Calculated properties

## NiGaO3 in P63/mmc, +1% biaxial strain in the (11-20) plane, other dimensions held
GGA-PBEsol results
remark: without LO-TO splitting
maximum zone-center phonon frequency (no LO-TO splitting): 702 cm⁻¹

## TeO2 in C2, +1.5% biaxial strain in the (100) plane
r²SCAN results
remark: without LO-TO splitting
maximum zone-center phonon frequency (no LO-TO splitting): 775 cm⁻¹
lab value: unstrained TeO2 (P43212): highest zone-centre phonon 786 cm⁻¹ (single crystal, 85 K, Raman scattering)

## Sc$_4$BiSb$_3$Te$_4$ in I4mm, tetragonal, keeping the Sc$_4$BiSb$_3$Se$_4$ lattice
r²SCAN results
remark: without LO-TO splitting
maximum zone-center phonon frequency (no LO-TO splitting): 285 cm⁻¹

## ordered KNa$_{0.5}$Li$_{0.5}$S$_{0.5}$Se$_{0.5}$ in Pmm2, orthorhombic, biaxial ε$_∥$ = -0.5%, (100) plane
r²SCAN results
remark: without LO-TO splitting
maximum zone-center phonon frequency (no LO-TO splitting): 305 cm⁻¹

## In$_3$BN$_3$P in P3m1, trigonal, biaxial ε$_∥$ = -2%, (11$\bar{2}$0) plane
GGA-PBEsol results
remark: without LO-TO splitting
maximum zone-center phonon frequency (no LO-TO splitting): 940 cm⁻¹

## Rb$_2$LiIrBr$_6$ in P$\bar{3}$m1, trigonal
PET-OMat-S (machine-learned potential) results
remark: without LO-TO splitting
maximum zone-center phonon frequency (no LO-TO splitting): 247 cm⁻¹

## CaCu2GaGe in I4mm
GGA-PBEsol results
remark: without LO-TO splitting
maximum zone-center phonon frequency (no LO-TO splitting): 230 cm⁻¹

## Sr2PbO4-type Cd$_2$SnO$_4$, uniaxial strain ∥ [001]: +0.75%
r²SCAN results
remark: without LO-TO splitting
maximum zone-center phonon frequency (no LO-TO splitting): 609 cm⁻¹